PBEsol gives Ga7HgAs8 in P-4m2 (far pair) (remark: doubtful: it includes the strain energy of another functional's geometry) an interaction energy of the pair (negative for attraction) of 0.206 eV. RPBE+D3 predicts that a (0001) slab of akimotoite (magnesium metasilicate) (18.3 Å film) has an ionization energy of 4.74 eV. PBEsol predicts that monoclinic MgVSbO<sub>6</sub> in Cm has a density of 4.636 g/cm³, a mean distance to the nearest neighbour of 1.838 Å, a lattice constant a of 9.521 Å, a lattice constant b of 3.716 Å, a lattice constant c of 6.560 Å and a β of the conventional cell of 115.2 °. Experiment gives GaS (P63/mmc) a volume of 21.57 Å³/atom (diffraction). PBE+D3(BJ) predicts that β-GaS in P63/mmc has a volume of 21.5 Å³ per atom. PBEsol gives orthorhombic germanium(IV) selenide(010) surface in Fdd2 (9.8 Å film) a mean distance to the nearest neighbour of 2.389 Å, a distance between the film's outermost nuclei of 8.822 Å and a shortest distance between two atoms of 2.368 Å. r2SCAN gives W<sub>Hf</sub> in C15 HfV<sub>2</sub> in Fd-3m (25% W) a density of states within about 0.4 eV of the Fermi level of 1.665 states/eV per atom. r²SCAN+D3(BJ) predicts that HfZrSnSe6 in P3m1 has a lattice constant a of 3.785 Å and a lattice constant c of 18.61 Å. r2SCAN gives a slab cut parallel to the (100) plane of triiron carbide (about 8 Å thick) a density of states within about 0.2 eV of the Fermi level of 0.602 states/eV per atom, a spin polarisation near the Fermi level of -51.10 % and a largest spin moment on one atom of 2.894 μB. LDA predicts that C16 Al<sub>2</sub>Cu has a density of states within about 0.2 eV of the Fermi level of 0.346 states/eV per atom. PW91 gives orthorhombic CoAuSi<sub>2</sub>(010) surface in Pmn2<sub>1</sub> (11.0 Å film) a work function of 4.63 eV. revPBE predicts that a 2D form of HfZrTiSe<sub>6</sub> has an electron affinity of 5.12 eV. PBE gives a 2D form of rhombohedral chromium silicon tritelluride in R-3 (2 layers) an electron affinity of 4.49 eV. PBEsol gives monoclinic W<sub>2</sub>MoGe<sub>3</sub>Si<sub>3</sub> in Cm a density of states within about 0.2 eV of the Fermi level of 0.157 states/eV per atom. PBE gives orthorhombic TiRuIr<sub>2</sub>O<sub>8</sub> in Pmmm a lattice constant a of 3.118 Å, a lattice constant b of 6.447 Å and a lattice constant c of 6.449 Å. revPBE predicts that normal spinel nickel aluminum oxide has a largest spin moment on one atom of 1.576 μB. vdW-DF-C09 predicts that orthorhombic Ni<sub>2</sub>GaBi(100) surface in Pmn2<sub>1</sub> (4.0 Å film) (remark: doubtful) has a density of states within about 0.2 eV of the Fermi level of 0.725 states/eV per atom.